- Pt2Cu5Ni [I4/mmm], -1% biaxial strain in the (100) plane: HSE atomic volume 12.5 Å³/atom
- Zr<sub>2</sub>VMo<sub>3</sub>N<sub>6</sub> (zirconium vanadium molybdenum nitride) [P312]: r2SCAN+SOC N(E) within ~0.4 eV of E<sub>F</sub> 0.350 states/eV per atom
- ordered Al<sub>0.25</sub>Ga<sub>0.75</sub>P<sub>0.5</sub>As<sub>0.25</sub>Sb<sub>0.25</sub> [Pmm2]: MN15-L (remark: doubtful) m<sub>h</sub>* (harmonic average over directions) 0.312 m_e
- Ca<sub>2</sub>InO<sub>3</sub>F [P4/nmm]: HISS calculated E<sub>gap</sub> 4.47 eV
- beta-gallium monoselenide: DSH calculated minimum direct band gap 2.252 eV; vs expt.: smallest direct gap = 1.97 eV (powder, diffuse reflectance)
- GaSbSeTe<sub>2</sub> [C2/m]: BEEF-vdW atomic volume 34.8 Å³/atom
- V<sub>3</sub>C<sub>2</sub>N [Immm], (001) biaxial strain, ε = +1%: GFN1-xTB (tight binding) lowest optical phonon frequency at Γ (imaginary shown as negative) 164.2 cm⁻¹
- ordered In<sub>0.625</sub>Ga<sub>0.375</sub>Sb [R3m]: PET-OMAD-S (machine-learned potential) C<sub>44</sub> 20.05 GPa, Poisson's ratio (Hill) 0.283, calculated Vickers hardness (empirical relation) 3.367 GPa, polycrystalline longitudinal elastic wave velocity v<sub>l</sub> 3.614 km/s, v<sub>t</sub> (polycrystal) 1.988 km/s, elastic Debye temperature θ<sub>D</sub> 207.1 K
- intermetallic Mo<sub>6</sub>PtCu [Pm-3]: vdW-DF-C09 (remark: doubtful: it includes the strain energy of another functional's geometry) ΔH<sub>f</sub> 0.01 eV per atom
- wurtzite-derived orthorhombic zinc tin nitride [Pna2<sub>1</sub>]: GGA-PBEsol ΔH<sub>f</sub> -0.06 eV per atom
- silicon(IV) oxide [P2<sub>1</sub>/c], (001) biaxial strain, ε = -1.6%: HSE calculated minimum direct band gap 7.601 eV; vs expt.: unstrained SiO2 (P42/mnm): optical gap = 8.75 eV (single crystal, 290 K, optical absorption threshold)
- In2H2O2SeS [Pm]: r²SCAN (remark: doubtful) m<sub>h</sub>* (harmonic average over directions) 0.528 m_e